First-principles data

1. RbLa₂₀Ag₃S₃₂ (space group I4̄): r²SCANh net moment 0.00 μB per atom
2. Cd₃ZnTe₄ (space group I4̄2m), sodium interstitial defect: a hydrogen-like model (on r²SCAN's band mass) (remark: a hydrogen-like estimate) defect's donor level, below the conduction-band bottom 0.01 eV, defect's deepest level, from the nearer band edge 0.01 eV
3. Cu₂ZnSiTe₂Se₂ (space group C2): a search for surface states (r²SCAN) calculated reach of empty surface states into the gap 0.00 eV, calculated reach of filled surface states into the gap 0.00 eV, calculated part of the gap that surface states fill 0.00 eV
4. LaPS (space group Pnma): r²SCAN+rVV10 shear modulus 46 GPa, Young's modulus 115 GPa
5. Si3Te4 (space group R-3m): r²SCAN+rVV10 calculated band gap 0.00 eV
6. YTi5N4 (space group C2/m): r2SCAN meta-GGA shear modulus 121 GPa, Young's modulus 301 GPa
7. KSrVO4 (space group P212121), no spin: r2SCAN meta-GGA energy of formation -2.88 eV per atom
8. Na₃CdRh₈O₁₆ (space group Pm): r2SCAN meta-GGA energy of formation -1.16 eV per atom
9. Pt₉Ag₁₇As (space group R3m), (101̄4) face: r2SCAN meta-GGA surface energy 1.23 J/m²
10. KInTe₂ (space group I4/mcm), spin-unpolarized: r²SCAN+rVV10 volume 33.9 Å³ per atom [observed: KInTe2 (I4/mcm): volume 33.78 Å³/atom (296 K, diffraction)]
11. Na3ErBr6 (space group P21/c): r²SCAN+rVV10 volume 28.3 Å³ per atom
12. Ho₃Cu₇Si₄ (space group C2/m): RPBE adsorption energy of H by RPBE -0.66 eV
13. SrLaFeO₄ (space group P4/nmm), (110) face, slab: large: the study of adsorption in HSE06 (starting from r²SCAN's structures) adsorption energy of OH by HSE06 0.20 eV
14. AgCuGa₂O₄ (space group P6̄m2): the study of doping limits (r²SCAN, against HSE06's band edges) n-type doping limit below the conduction-band bottom 0.22 eV, p-type doping limit above the valence-band top -0.79 eV, lower doping limit -0.79 eV
15. TbSbTe (space group Pnma): r2SCAN meta-GGA (remark: 4f moments left out) net moment 0.00 μB per atom
16. Cd4MnTe4Se (space group I-4): r²SCAN+rVV10 calculated band gap 1.39 eV